Q: What does r2SCAN meta-GGA give for helium at an interstitial site in CaNi9Al9 (space group R3m)?
A: The change in total cell magnetisation on addition of one helium atom is 0.00 μ_B.

Q: What does r²SCAN+rVV10 give for V2Ga5 (space group P4/mbm)?
A: The cell volume per atom is 15.3 A^3/atom.
In the lab, it shows a volume of 15.47 Å³/atom (diffraction).

Task: estimate the r²SCAN+rVV10 result for HgGa2SnP4 (space group I-4).
Answer: enthalpy of formation -0.24 eV per atom

Q: What does HSE06 hybrid DFT give for Gd2ScGaO6 (space group P2_1/c)?
A: The computed E_gap is 6.39 eV.

Task: estimate the r2SCAN meta-GGA result for CdInBr3 (space group Pnma).
Answer: magnetic moment 0.00 μB/atom

Task: estimate the GGA-PBEsol result for the (100) surface of HgRhSiO4(OH) (space group Pnma).
Answer: VBM depth below vacuum 5.63 eV

Q: What does r2SCAN meta-GGA give for a neutral missing iron atom in MnFeNi4Rh2 (space group P4mm) (Fe-rich)?
A: The defect formation enthalpy ΔHf is 1.81 eV.

Q: What does r2SCAN meta-GGA give for silver orthothioarsenite (space group R3c)?
A: The cell volume per atom is 21.7 A^3/atom.
In the lab, it shows a volume of 20.85 Å³/atom (63 K, diffraction).